According to r²SCAN, Al4Ga4As7Sb [Pm, no. 6] (remark: doubtful: it includes the strain energy of another functional's geometry) has a formation energy per atom of -0.50 eV atom⁻¹.
According to LDA, manganese iron telluride (MnFeTe2) [P-3m1, no. 164] (uniaxial [0001] strain of -1%) has a theoretical band-gap energy of 0.00 eV.
At the PBEsol level, tantalum vanadium sulfide (TaVS5) [I4mm, no. 107] (external pressure of 1 GPa) shows a cell volume per atom of 30.5 A^3/atom.
According to rev-vdW-DF2, WPI [P-6m2, no. 187] has a cell volume per atom of 20.4 A^3/atom.
According to rev-vdW-DF2, Al2NP [P-3m1, no. 164] has a near-Fermi-level density of states (DOS, window half-width ≈ 0.2 eV) of 0.302 states/eV per atom and an avg. Fermi velocity vF of 9.671 10⁵ m/s.
According to HSE06@PBE, Pd3P2S8 [P-3m1, no. 164] (uniaxial [1-100] strain of +3%) has a theoretical band-gap energy of 2.51 eV. Experiment gives unstrained Pd3P2S8 (P-3m1) a band gap of 2.12 eV.
According to PBEsol, intermetallic Ru3Ir [P-3m1, no. 164] has a near-Fermi-level density of states (DOS, window half-width ≈ 0.2 eV) of 0.806 states/eV per atom.
According to LDA, GeSi2C3 [P3m1] has a near-Fermi-level density of states (DOS, window half-width ≈ 0.2 eV) of 0.157 states/eV per atom.
According to LDA, InGa3Al2P6 [P3m1] has a theoretical band-gap energy of 1.06 eV.
At the LDA level, calcium zinc oxide (CaZn3O4) [Amm2, no. 38] ((010) in-plane biaxial strain of +2%, no out-of-plane cell relaxation) shows an electron effective mass m* of 0.23 mₑ.
According to PBE, O3-type CrNaS2 [R-3m, no. 166] ((0001) in-plane biaxial strain of -3%, no out-of-plane cell relaxation) has a largest single-site spin moment (m_max) of 2.680 Bohr magnetons. As measured, unstrained CrNaS2 (R-3m) has an ordered moment of 2.48 μB (for Cr, powder neutron diffraction).
At the rigid-ion Morse (force field) level, barium strontium zirconium oxide (BaSrZr2O6) [Pmm2, no. 25] (remark: doubtful) shows a cell volume per atom of 14.6 A^3/atom.